Computed values

| crystal | symmetry | system | functional | remark | result | observed |
|---|---|---|---|---|---|---|
| K3RbCl8F4 | I4/mmm, no. 139 | - | vdW-DF2 | doubtful: it includes the strain energy of another functional's geometry | ΔE_f -1.82 eV per atom | - |
| Tm3PbGe | Pm-3m, no. 221 | - | DFT-LDA | - | DOS within ~0.2 eV of E_F 4.750 states/eV per atom; spin polarisation in the vicinity of the Fermi level -93.49 %; maximum spin magnetic moment on a single atom 1.460 μ_B | - |
| BaAgSn6 | P4/mmm | - | PET-OMAD-S (machine-learned potential) | - | bulk elastic modulus 43 GPa | - |
| CO2 | Pbcn, no. 60 | -2.25% (100) biaxial strain | DFT-LDA | - | calculated direct band gap 6.337 eV | - |
| TaNbAgCo3 | R3m, no. 160 | - | RPA@PBEsol | doubtful: it includes the strain energy of another functional's geometry | ΔE_f 0.19 eV per atom | - |
| Ba2Hg4Si3GeO14 | Pm, no. 6 | - | DFT-LDA | - | effective mass of electrons 0.39 mₑ | - |
| InGeTe3 | P2_1/m, no. 11 | - | DFT (PBEsol) | - | atomic volume 29.9 Å³ per atom | - |
| V4Co5Bi5 | I-4, no. 82 | - | PET-OMat-S (machine-learned potential) | - | bulk elastic modulus 96 GPa | - |
| WPd8 | I4/mmm, no. 139 | - | HSE06 hybrid DFT | - | atomic volume 14.8 Å³ per atom | - |
| MgBeSi2P4 | I-4, no. 82 | - | PBEsol0 | - | atomic volume 18.4 Å³ per atom | - |
| Ag3NO3Se | R3c | - | PBEsol+D3(BJ) | - | calculated energy band gap 0.60 eV | - |
| Cu2Ge | Fm-3m, no. 225 | - | TM | - | DOS within ~0.2 eV of E_F 0.385 states/eV per atom; ⟨v_F⟩ 10.31 10⁵ m/s | - |
| CrSO4 | C2/c | - | mBEEF | - | maximum spin magnetic moment on a single atom 3.774 μ_B | - |
| Cd2Zn3Se5 | I-4m2 | +3.6% biaxial strain in the (001) plane, other dimensions held | DFT (PBEsol) | - | effective mass of electrons 0.06 mₑ | - |
| Sc4Ag2MgAl | R-3m, no. 166 | uniaxial strain ε = +2.25% along [11-20] | LDA (VWN) | - | DOS within ~0.2 eV of E_F 1.136 states/eV per atom | - |
| InB6As3Sb4 | R3m | - | DFT (PBEsol) | - | ΔE_f 0.27 eV per atom | - |
| tetragonal CaTiO3 perovskite | - | strained +0.75% in shear between [100] and [001] | HSE06 hybrid DFT | - | average nearest-neighbor distance 2.039 Å; minimum first-shell coordination distance d_min of Ca 2.435 Å; longest Ca–X distance (X = first-shell neighbor) 2.693 Å | - |
| Sn5STe4 | Imm2 | +1.5% biaxial strain in the (100) plane | r2SCAN meta-GGA | - | longest Sn–X distance (X = first-shell neighbor) 3.726 Å; relative change in the (100) interplanar spacing -0.840 % | - |
| TiS2 | C2/m, no. 12 | - | DFT-LDA | - | atomic volume 20.6 Å³ per atom | TiS2 (P-3m1): volume = 18.96 Å³/atom (diffraction) |
| CaFe7O12 | Im-3, no. 204 | lattice parameters set to CaZn7O12 values | DFT (PBEsol) | - | magnetic moment 1.11 Bohr magnetons per atom | - |
| MnPtPdCu | F-43m, no. 216 | - | PET-OMat-S (machine-learned potential) | not the ground state | ΔE_f -0.27 eV per atom | - |
| SrCd3Al2 | P6/mmm, no. 191 | - | r2SCAN+SOC | - | DOS within ~0.2 eV of E_F 0.323 states/eV per atom | - |
| SnSi4 | Imm2, no. 44 | - | r2SCAN meta-GGA | - | atomic volume 22.6 Å³ per atom | - |
| Ni2AgIr4 | Imm2 | - | PET-OMat-S (machine-learned potential) | without LO-TO splitting | highest Γ-point phonon frequency 230 cm⁻¹ | - |